With SevenNet-0 (machine-learned potential), we obtain for cubic BeHg3S4 (space group P-43m, #215) an atomic volume of 23.1 Å³ per atom.

With EAM (force field), we obtain for monoclinic Mg2Pd5Ag4Au (space group Cm, #8) an atomic volume of 16.6 Å³ per atom.

Calculations on SrZrO3 (space group Imma) with MACE-MPA-0 (machine-learned potential) yield an atomic volume of 14.4 Å³ per atom. As measured, SrZrO3 (Pnma) has a volume of 13.79 Å³/atom (diffraction).

Calculations on monoclinic ordered CuSnP1.5Sb0.5 (space group C2, #5) with PET-OMat-S (machine-learned potential) yield an atomic volume of 23.5 Å³ per atom.

Calculations on orthorhombic SrMg5In2 (space group Immm, #71) with DFT-r2SCAN yield an atomic volume of 26.7 Å³ per atom.

Calculations on trigonal Zr3N (space group P-31c, #163) with vdW-DF3-opt1 yield an atomic volume of 17.9 Å³ per atom.

Calculations on alpha-Sr2VO4 (space group I4/mmm, #139) with DFT-r2SCAN yield an atomic volume of 13.1 Å³ per atom. When it is measured, the volume is 13.22 Å³/atom (diffraction).

Calculations on BaSr3Sn2Te6 (space group P1) with DFT-PBEsol yield an atomic volume of 36.0 Å³ per atom.

Calculations on orthorhombic ordered Hg0.8Cd0.2Se0.8Te0.2 (space group Imm2, #44) with DFT-PBEsol yield an atomic volume of 30.0 Å³ per atom.

Calculations on fluorite-type RaF2 with DFT-HSE06 yield an atomic volume of 21.8 Å³ per atom. Measurements on it find a volume of 21.65 Å³/atom (diffraction).

Calculations on monoclinic SrCuBiS3 (space group P2_1/m, #11) with DFT-PBEsol yield an atomic volume of 23.0 Å³ per atom.

With rev-vdW-DF2, we obtain for monoclinic Sn6AsP2Se6 (space group C2/m, #12) an atomic volume of 24.9 Å³ per atom.

With DFT-PBEsol, we obtain for tetragonal Hf2Ge (space group I4/mcm, #140) an atomic volume of 18.8 Å³ per atom.

Calculations on trigonal WMoC (space group P-3m1, #164) with r2SCAN+SOC yield an atomic volume of 12.5 Å³ per atom.

Calculations on monoclinic ordered Ru2PdNiSi3.5Ge0.5 (space group Cm, #8) with DFT-r2SCAN yield an atomic volume of 13.6 Å³ per atom.

With PET-OMAD-S (machine-learned potential), we obtain for Y2C electride (space group R-3m, #166) an atomic volume of 22.2 Å³ per atom. Measurements on it find a volume of 22.71 Å³/atom (diffraction).

Calculations on Te (space group Pm-3m) with mBEEF yield an atomic volume of 31.1 Å³ per atom. In the lab, Te (P3121) shows a volume of 33.99 Å³/atom (diffraction).

Calculations on monoclinic La2PdRh (space group Pm, #6) with DFT-r2SCAN yield an atomic volume of 24.5 Å³ per atom.

Calculations on tetragonal RbNa2TaSe4 (space group I-42m, #121) with PET-MAD-S 1.6 (machine-learned potential) yield an atomic volume of 31.7 Å³ per atom.

Calculations on CsRb3KNaAs2 (space group P3m1) with PET-OMat-S (machine-learned potential) yield an atomic volume of 41.1 Å³ per atom.

With DFT-HSE06, we obtain for orthorhombic BeHgS2 (space group Pmn2_1, #31) an atomic volume of 19.2 Å³ per atom.

Calculations on Cs2RbMnO4 (space group Imm2) with MACE-MPA-0 (machine-learned potential) yield an atomic volume of 23.8 Å³ per atom.

With DFT-PBEsol, we obtain for MgInBr3 (space group Pnma) an atomic volume of 27.7 Å³ per atom. Experimentally, it has a volume of 28.69 Å³/atom (diffraction).

Calculations on Cu5Zn4In (space group P4/mmm) with r2SCAN+D3(BJ) yield an atomic volume of 13.0 Å³ per atom.